{"compound": "Ca₃BiBrCl₂", "space_group": "P4/mmm", "method": "PET-OMAD-S (machine-learned potential)", "elastic stiffness c44 [GPa]": 14.67, "Poisson's ratio (Hill)": 0.243, "longitudinal sound velocity vl (polycrystalline) [km/s]": 4.051, "transverse elastic wave velocity in the polycrystal [km/s]": 2.360, "Debye temperature from elastic constants [K]": 249.0}
{"compound": "Sc4Sb3S", "space_group": "Cmmm", "system": "on the lattice of Sc4As3S", "method": "PBEsol", "remark": "without LO-TO splitting", "top zone-centre optical mode [cm⁻¹]": 346}
{"compound": "KHO", "space_group": "P2₁", "method": "PBEsol", "mean atomic volume [Å3/atom]": 13.2, "experiment": "KHO (P21/c): volume 14.04 Å³/atom (diffraction)"}
{"compound": "TaRhNi₄", "space_group": "F4̄3m", "system": "-0.75% (001) biaxial strain", "method": "PBEsol", "minimum optical phonon frequency ω_min at the Γ point (imaginary modes negative) [cm⁻¹]": 112.8}
{"compound": "In₇P₄Sb₃", "space_group": "R3m", "method": "BEEF-vdW", "heat of formation [eV per atom]": -0.11}
{"compound": "TiCoPtGa", "space_group": "I4̄m2", "system": "under 8 GPa pressure", "method": "r2SCAN", "lattice parameter a [Å]": 3.832, "c lattice constant [Å]": 7.119, "crystallographic density Dx [g/cm^3]": 11.81, "mean nearest-neighbour distance [Å]": 2.615, "shortest center-to-vertex distance in the Ga coordination polyhedron [Å]": 2.615, "maximum distance from Ga to its first-shell neighbors [Å]": 2.710}
{"compound": "TaIrRhIn", "space_group": "I4̄m2", "method": "rSCAN", "heat of formation [eV per atom]": -0.51}
{"compound": "YScCu₂Ga₂", "space_group": "P3̄m1", "method": "HSEsol", "minimum optical phonon frequency ω_min at the Γ point (imaginary modes negative) [cm⁻¹]": 92.96}
{"compound": "Cd₃HgZn₂Te₆", "space_group": "P3m1", "method": "MVS", "calculated minimum direct band gap [eV]": 1.844}
{"compound": "LaScP2", "space_group": "P4/mmm", "system": "on the lattice of LaYP2", "method": "LDA", "density of states within about 0.2 eV of the Fermi energy [states/eV per atom]": 0.128}
{"compound": "NaC₂O₂", "space_group": "C2/m", "method": "r2SCAN", "static relative permittivity": 5.6}
{"compound": "Li₂AlGaSe₄", "space_group": "I4̄", "method": "r2SCAN", "heat of formation [eV per atom]": -1.16}
{"compound": "Cs₄BeBi₂", "space_group": "R3̄m", "method": "LAK", "remark": "doubtful: it includes the strain energy of another functional's geometry", "heat of formation [eV per atom]": -0.36}
{"compound": "Au₅Ag", "space_group": "Cmmm", "method": "HSE06", "density of states within about 0.2 eV of the Fermi energy [states/eV per atom]": 0.225}
{"compound": "MnMg₃Se₄", "space_group": "P4̄2m", "method": "PBEsol", "compression modulus [GPa]": 49}
{"compound": "Ag₂CdSnSe₄", "space_group": "Pm", "method": "PBEsol", "calculated VBM–CBM gap [eV]": 0.00}
{"compound": "WRu₃", "space_group": "P6₃/mmc", "method": "PBEsol", "bulk resistivity at room temperature [uOhm cm]": 23.3}
{"compound": "tetragonal FeSi₂", "system": "-0.8% (001) biaxial strain", "method": "r2SCAN", "mean atomic volume [Å3/atom]": 12.1, "experiment": "unstrained FeSi2 (P4/mmm): volume 12.47 Å³/atom (diffraction)"}
{"compound": "Au₂SnCuIn₂", "space_group": "P4̄m2", "method": "PBEsol", "heat of formation [eV per atom]": -0.07}
{"compound": "Ag₃VTe₄", "space_group": "P4̄3m", "method": "HSE06", "calculated minimum direct band gap [eV]": 1.398, "directionally averaged hole effective mass (harmonic mean) [m0]": 0.455}
{"compound": "YTiBr6", "space_group": "R3", "method": "PBEsol+SOC", "magnetization M [μB per atom]": 0.12}
{"compound": "LiHg2BSe4", "space_group": "I-4", "system": "+1.5% biaxial strain in the (001) plane", "method": "PBE0", "remark": "without LO-TO splitting", "top zone-centre optical mode [cm⁻¹]": 576}
{"compound": "TiVRu₂Si₄", "space_group": "P4/mmm", "method": "TASK", "remark": "doubtful: the cells may be in different spin or electronic states, so their differences needn't come from the stated change", "density of states within about 0.2 eV of the Fermi energy [states/eV per atom]": 0.501}
{"compound": "SrLaAgSe₃", "space_group": "Cmcm", "method": "r2SCAN+D3(BJ)", "mean atomic volume [Å3/atom]": 27.1}